Computed values

## BaAl$_{2}$Se$_{2}$Te$_{2}$ (space group #66), V$_\text{Al}^{0}$, 28 atoms per supercell
PBE0 results
remark: doubtful
calculated largest energy gap near the Fermi level: 1.558 eV

## ZnVF5 (space group C2/c), neutral Zn interstitial, 28-atom cell
optB88-vdW results
calculated largest energy gap near the Fermi level: 0.739 eV
calculated energy of the lowest unoccupied state relative to the highest occupied state: 0.017 eV

## K$_{2}$ScTlI$_{6}$ (space group #146), Br$_\text{I}$ (site 2 of 2), 1/24 substitution
HSE results
calculated largest energy gap near the Fermi level: 3.328 eV
calculated energy of the lowest unoccupied state relative to the highest occupied state: 3.328 eV

## Sr$_{2}$CdO$_{3}$ (space group #71)
DD-RSH-CAM results
calculated largest energy gap near the Fermi level: 4.400 eV
calculated energy of the lowest unoccupied state relative to the highest occupied state: 4.400 eV

## SnGe$_{2}$Si$_{3}$N$_{8}$ (space group #166), As$_\text{N}$ (next to 1 Ge and 3 Si), 1/16 substitution
N12-SX results
calculated largest energy gap near the Fermi level: 1.113 eV
calculated energy of the lowest unoccupied state relative to the highest occupied state: 1.113 eV

## stannite-type Cu$_{2}$CdSnS$_{4}$
HSE results
remark: doubtful
calculated largest energy gap near the Fermi level: 1.111 eV
observed: band gap = 1.45 eV

## GeSiO4 (space group Pmmm), S substituting for O (next to 3 Ge), 1 in 32
r2SCAN+rVV10 results
calculated largest energy gap near the Fermi level: 3.057 eV
calculated energy of the lowest unoccupied state relative to the highest occupied state: 3.057 eV

## CaGa$_{4}$O$_{7}$ (space group #15)
r2SCAN0 results
calculated largest energy gap near the Fermi level: 5.567 eV
calculated energy of the lowest unoccupied state relative to the highest occupied state: 5.567 eV

## Sn$_{2}$HfSiO$_{6}$ (space group #146), Hf$_\text{Si}^{0}$, 40 atoms per supercell
HSE results
calculated largest energy gap near the Fermi level: 2.835 eV
calculated energy of the lowest unoccupied state relative to the highest occupied state: 2.835 eV

## AgSbO$_{3}$ (space group #12)
SCAN+rVV10 results
calculated largest energy gap near the Fermi level: 0.453 eV
calculated energy of the lowest unoccupied state relative to the highest occupied state: 0.453 eV
observed: AgSbO3 (phase not stated): band gap = 2.58 eV

## Bi$_{2}$O$_{2}$Se (space group #139)
HSE results
calculated largest energy gap near the Fermi level: 1.121 eV
calculated energy of the lowest unoccupied state relative to the highest occupied state: 1.121 eV

## ilmenite-type MgGeO$_{3}$ (space group #148)
LDA results
calculated largest energy gap near the Fermi level: 4.068 eV
calculated energy of the lowest unoccupied state relative to the highest occupied state: 4.068 eV
observed: MgGeO3 (Pbca): optical gap = 5.68 eV (polycrystal, 295 K, diffuse reflectance)

## Ba$_{3}$TiSn$_{2}$O$_{9}$ (space group #164), La$_\text{Ba}$ (site 1 of 2), 1/6 substitution
HSE results
calculated largest energy gap near the Fermi level: 4.047 eV
calculated energy of the lowest unoccupied state relative to the highest occupied state: 0.000 eV

## YCuO$_{3}$ (space group #62)
r²SCAN results
calculated largest energy gap near the Fermi level: 0.469 eV
calculated energy of the lowest unoccupied state relative to the highest occupied state: 0.469 eV

## In$_{3}$GaAl$_{4}$As$_{8}$ (space group #6), B$_\text{Al}$ (site 2 of 4), 6.25% B-doped
DD-r2SCANH results
calculated largest energy gap near the Fermi level: 1.624 eV
calculated energy of the lowest unoccupied state relative to the highest occupied state: 1.624 eV

## AgP$_{3}$O$_{8}$ (space group #12), Pt$_\text{Ag}$, 1/4 substitution
HSE results
calculated largest energy gap near the Fermi level: 2.383 eV
calculated energy of the lowest unoccupied state relative to the highest occupied state: 2.383 eV
total spin moment m$_{s}$ of the cell: 1 Bohr magnetons

## CsSrBiBr$_{6}$ (space group #149), Bi$_\text{Br}^{0}$, 27 atoms per supercell
PBEsol+D3(BJ) results
remark: doubtful
calculated largest energy gap near the Fermi level: 1.136 eV

## Zn$_{8}$S$_{3}$Se$_{4}$Te (space group #6), Br$_\text{S}$ (site 1 of 3), 1/6 substitution
LDA results
calculated largest energy gap near the Fermi level: 0.641 eV
calculated energy of the lowest unoccupied state relative to the highest occupied state: 0.000 eV

## Na$_{2}$PbI$_{4}$ (space group #65)
DD-PBE0 results
calculated largest energy gap near the Fermi level: 4.265 eV
calculated energy of the lowest unoccupied state relative to the highest occupied state: 4.265 eV

## CdHgSSe (space group #6)
HSE results
calculated largest energy gap near the Fermi level: 0.804 eV
calculated energy of the lowest unoccupied state relative to the highest occupied state: 0.804 eV

## CuSiO$_{3}$ (space group #51), Cd$_\text{Cu}$, 1/8 substitution
HSE results
remark: not the ground state
calculated largest energy gap near the Fermi level: 3.888 eV
calculated energy of the lowest unoccupied state relative to the highest occupied state: 3.888 eV
total spin moment m$_{s}$ of the cell: 7 Bohr magnetons
maximum local spin moment: 0.781 Bohr magnetons
observed: undoped CuSiO3 (dehydrated dioptase, R-3): band gap = 3.52 eV (powder, 300 K, UV-VIS reflectance)

## AlBN2 (space group P3m1), neutral N-on-Al antisite, 36-atom cell
PBE0 results
calculated largest energy gap near the Fermi level: 4.099 eV
calculated energy of the lowest unoccupied state relative to the highest occupied state: 4.099 eV

## double perovskite Sr2AlTaO6 (space group Fm-3m), Zn substituting for Al, 1 in 4
HSE results
remark: doubtful: the run may have ended in a false, metastable or unconverged electronic or spin state
calculated largest energy gap near the Fermi level: 4.488 eV
calculated energy of the lowest unoccupied state relative to the highest occupied state: 0.000 eV

## Cd$_{6}$ZnTe$_{7}$ (space group #160)
r2SCAN+rVV10 results
calculated largest energy gap near the Fermi level: 1.091 eV
calculated energy of the lowest unoccupied state relative to the highest occupied state: 1.091 eV

## ZnAl$_{2}$O$_{4}$ spinel, Sb$_\text{Al}$, 1/16 substitution
HSE results
calculated largest energy gap near the Fermi level: 3.281 eV
calculated energy of the lowest unoccupied state relative to the highest occupied state: 3.281 eV

## Zr$_{3}$TiO$_{8}$ (space group #42), Hf$_\text{Zr}$ (4-fold site), 1/6 substitution
DD-PBE0 results
calculated largest energy gap near the Fermi level: 5.044 eV
calculated energy of the lowest unoccupied state relative to the highest occupied state: 5.044 eV

## GeSi$_{11}$ (space group #21), Sn$_\text{Ge}$, 1/4 substitution
optB88-vdW results
calculated largest energy gap near the Fermi level: 0.738 eV
calculated energy of the lowest unoccupied state relative to the highest occupied state: 0.738 eV

## SnSb$_{4}$Se$_{7}$ (space group #11), Al$_\text{Sn}$, 1/4 substitution
rVV10 results
calculated largest energy gap near the Fermi level: 0.449 eV
calculated energy of the lowest unoccupied state relative to the highest occupied state: 0.000 eV

## NiBi$_{2}$PtO$_{6}$ (space group #146), V$_\text{O}^{0}$ (3-fold site), 30 atoms per supercell
r²SCAN results
calculated largest energy gap near the Fermi level: 1.033 eV
calculated energy of the lowest unoccupied state relative to the highest occupied state: 1.033 eV

## Be8PO7 (space group Cm), far pair
r2SCAN0 results
remark: doubtful: the moment doesn't fit the electron count, so bands are partly filled on this k-mesh
calculated largest energy gap near the Fermi level: 4.259 eV
calculated energy of the lowest unoccupied state relative to the highest occupied state: 0.000 eV
total spin moment m$_{s}$ of the cell: 1 Bohr magnetons
maximum local spin moment: 0.182 Bohr magnetons

## Rb₂PdI₂Br₄ (space group I4/mmm)
r²SCAN results
calculated largest energy gap near the Fermi level: 0.683 eV
calculated energy of the lowest unoccupied state relative to the highest occupied state: 0.683 eV

## NaBC (space group #187), Ge$_\text{B}$, 1/12 substitution
DD-RSH-CAM results
remark: doubtful: the step to a band edge, which was taken from another method's bands, may not hold here
calculated largest energy gap near the Fermi level: 0.716 eV
calculated energy of the lowest unoccupied state relative to the highest occupied state: 0.000 eV